First-principles data

Within DFT-LDA, BeCdZnSe3 (Imm2) is found to have a calculated Eg^dir of 1.384 eV. Within DFT-LDA, InGa2Al2P5 (I-4m2) is found to have a calculated VBM–CBM gap of 1.21 eV. V6WSi (Pm-3) was studied in r2SCAN+rVV10, where its calculated VBM–CBM gap equals 0.00 eV. Hf6RhPb2 (P-62m) was studied in r²SCAN, where its mass density equals 13.61 g/cm³, its mean nearest-neighbour distance equals 2.854 angstrom, its lattice parameter a equals 8.009 angstrom, its unit-cell edge length c equals 3.489 angstrom and its mean Pb-site bond distance (CN = 9) equals 3.042 angstrom. Within HSE, CaO2 (I4/mmm) is found to have a calculated Eg^dir of 5.092 eV. LiLaSe2 (R-3m) was studied in GGA-PBEsol, where its C13 equals 24.61 GPa, its C33 equals 51.54 GPa, its C44 equals 17.37 GPa, its VRH Poisson's ratio equals 0.281, its longitudinal wave velocity of the polycrystalline aggregate equals 3.658 km/s and its vt (polycrystal) equals 2.019 km/s. Within r²SCAN, AgZnBi (C2/m) (+1.2% (010) biaxial strain) is found to have a lattice parameter a of 8.210 angstrom, a length of lattice vector b of 4.550 angstrom, a unit-cell edge length c of 8.236 angstrom, a mass density of 9.162 g/cm³, a mean nearest-neighbour distance of 2.751 angstrom and a shortest Bi–X distance (X in the first shell) of 2.873 angstrom. Within HSE, Co4PtCu (Pmm2) (remark: doubtful) is found to have a cell volume per atom of 12.7 Å^3/atom. AgHgPS2O2 (C2) was studied in HSE, where its conduction-band effective mass equals 0.35 m0. CaBi2Ta2O9 (I4/mmm) was studied in SevenNet-l3i5 (machine-learned potential), where its ΔEf equals -2.35 eV atom⁻¹. CsNO2 (P3_121) was studied in TPSS, where its cell volume per atom equals 21.9 Å^3/atom. hcp Y was studied in r²SCAN, where its vt (polycrystal) equals 2.373 km/s and its Debye temperature from elastic wave velocities equals 243.4 K. In the lab, it shows a transverse speed of sound of 2420 m/s, or 2.42 km/s (α) and a Debye temperature of 248 K (calorimetric, limit T to 0 K). CdNi5 (Cmmm) was studied in r²SCAN (remark: doubtful), where its orbital part of the moment on the most strongly magnetic element equals 0.047 μB. Within GGA-PBEsol, SrMn3O4 (Cmmm) is found to have a K0 of 85 GPa. C10H4Cl2N2S (P-1) (under 3 GPa pressure) was studied in HSE06+D3, where its lattice parameter a equals 6.395 angstrom, its length of lattice vector b equals 8.316 angstrom, its unit-cell edge length c equals 9.072 angstrom, its mass density equals 2.013 g/cm³, its mean nearest-neighbour distance equals 1.278 angstrom and its shortest H–X distance (X in the first shell) equals 1.080 angstrom. When C10H4Cl2N2S (P-1) is measured, a = 6.888, b = 8.696, c = 9.612 Å (single crystal, 299 K, single-crystal diffraction, on the paper's own axes). Within r2SCAN+rVV10, C3I3P3 (R-3c) (under 3 GPa pressure) is found to have a conduction-band effective mass of 0.54 m0. Within DFT-LDA, Hf2ZrCo3 (P4/mmm) is found to have a DOS within ~0.2 eV of EF of 1.059 states/eV per atom and a max. atomic spin moment ms of 0.000 μB. C5H12Cl2N4OZn (P-1) (at 6 GPa) was studied in rVV10, where its conduction-band effective mass equals 2.11 m0. CaAu4P2 (R-3m) was studied in HSE, where its DOS within ~0.2 eV of EF equals 0.103 states/eV per atom. Within r²SCAN, SrFeRhAs2 (C2) is found to have a DOS within ~0.4 eV of EF of 0.446 states/eV per atom and a relative energy E_rel (reference: I-4m2 ordering) of -27.15 meV atom⁻¹. Within SCAN+rVV10, AgCd2AlSe4 (Pmm2) is found to have a DOS within ~0.4 eV of EF of 0.049 states/eV per atom. SmLiO2 (R-3m) was studied in GGA-PBEsol, where its net magnetic moment μ equals 1.25 Bohr magnetons per atom. MoPt3 (I4/mmm) was studied in r²SCAN, where its lattice parameter a equals 3.884 angstrom, its unit-cell edge length c equals 8.065 angstrom, its mass density equals 18.60 g/cm³ and its mean nearest-neighbour distance equals 2.746 angstrom. Within SOGGA, Ti6ZnSn (P4/mmm) (-1.5% (001) biaxial strain) (remark: doubtful: the average over energy may be far from the value at the Fermi level itself, and can even change the other way) is found to have a DOS within ~0.2 eV of EF of 1.048 states/eV per atom.